Computed values

We ran MACE-MPA-0 (machine-learned potential) on Ba2CuO2ClBr (space group Fmm2) and found that its volume per atom is 22 Å^3/atom.
When Hf substituting for Pt in Pt2Si (space group I4/mmm) (1 in 16) is calculated with DFT (PBEsol), the DOS within ~0.4 eV of EF is 0.389 states/eV per atom.
When a neutral vacant Tl site in LiTl2TiCl6 (space group #148) (40-atom cell) is calculated with DFT (PBEsol), the DOS within ~0.4 eV of EF is 0.413 states/eV per atom, the spin polarization near the Fermi level is 90.26 %, the total magnetic moment per cell is 3 Bohr magnetons and the highest spin moment of any atom is 0.642 Bohr magnetons.
We ran DFT (PBEsol) on Ni3Pt5Pd6Al2 (space group C2) and found that its volume per atom is 14 Å^3/atom.
We ran r2SCAN+rVV10 on the (010) surface plane of ScInAl2N4 (space group #12) (4.6 Å film) and found that its E_surf is 3.0 J/m^2.
When HfZr5Al6 (space group Ima2) (far pair) is calculated with BEEF-vdW (remark: doubtful: it includes the strain energy of another functional's geometry), the pairwise interaction energy ΔE_int (positive = repulsive) is 0.003 eV.
When Ir8Co (space group #139) is calculated with r2SCAN+rVV10, the DOS within ~0.2 eV of EF is 0.959 states/eV per atom.
We ran hybrid DFT (HSE06) on the (101) surface plane of W3Cr2 (space group #123) (11.9 Å film) and found that its DOS within ~0.2 eV of EF is 0.423 states/eV per atom, its spin polarization near the Fermi level is 0.84 % and its highest spin moment of any atom is 3.534 Bohr magnetons.
When CsRbSr2Cl6 (space group #65) is calculated with DFT (r2SCAN), the average electron effective mass is 0.43 m₀.
We ran DFT (r2SCAN) on the (11-20) surface plane of PbSnTe2 (space group #166) (4.5 Å film) and found that its computed smallest valence-to-conduction band gap at the same k-point is 1.239 eV.
We ran SevenNet-0 (machine-learned potential) on a S atom occupying an O lattice site (next to 2 Ti) in Sr3NbTi2O9 (space group #164) (1 in 27) and found that its substitution energy E_sub is 3.4 eV.
When a sheet of W2SnS4Se2 is calculated with DFT (r2SCAN) (remark: doubtful), the valence band maximum below the vacuum level is 5.8 eV.
When Sb substituting for Ta in TaWS3Se (space group Cm) (25% Sb) is calculated with rev-vdW-DF2, the DOS within ~0.4 eV of EF is 0.293 states/eV per atom.
When S substituting for As (next to 3 Ga and 1 In) in In3Ga4As2Sb5 (space group P1) (1 in 4) is calculated with DFT (PBEsol) (remark: doubtful), the substitution energy E_sub is -0.1 eV.
When K2HgGeSe4 (space group #121) is calculated with PET-OMat-S+D3(BJ) (machine-learned potential) (remark: without LO-TO splitting), the highest optical phonon frequency at Γ is 260 cm⁻¹.
When the (100) surface plane of ordered CdS0.4Se0.6 (space group #5) (18.9 Å film) is calculated with r2SCAN+rVV10, the computed smallest valence-to-conduction band gap at the same k-point is 1.019 eV.
We ran DFT (LDA) on the (100) surface plane of ScAlO3 perovskite (space group #62) (7.8 Å film) (remark: doubtful: it includes the strain energy of another functional's geometry) and found that its E_surf is 2.0 J/m^2.
When Ge3SiC (space group Cm) is calculated with MACE-MPA-0 (machine-learned potential), the lowest optical-branch frequency at the BZ center (negative for an imaginary mode) is 83.60 cm⁻¹.
When ZrPtGe (space group #62) is calculated with v2-sregTM, the DOS within ~0.4 eV of EF is 0.282 states/eV per atom.
We ran optB86b-vdW on the (11-20) surface plane of Y2CN2O2 (space group #164) (7.4 Å film) and found that its computed smallest valence-to-conduction band gap at the same k-point is 2.823 eV.
We ran DFT (PBEsol) on SbAsP6 (space group R3) (remark: doubtful) and found that its average electron effective mass is 0.25 m₀.
We ran hybrid DFT (HSE06) on Nb3Al2C (space group #213) and found that its computed highest occupied to lowest unoccupied eigenvalue gap is 0.000 eV.
When the (11-20) surface plane of BaSrPt2Ga2 (space group #164) (10.9 Å film) is calculated with hybrid DFT (HSE06), the computed Eg is 0.0 eV.
We ran hybrid DFT (HSE06) on sulvanite Cu3VS4 and found that its computed Eg is 2.1 eV. As measured, Cu3VS4 (P-43m) has a band gap of 1.3 eV (infrared absorption edge).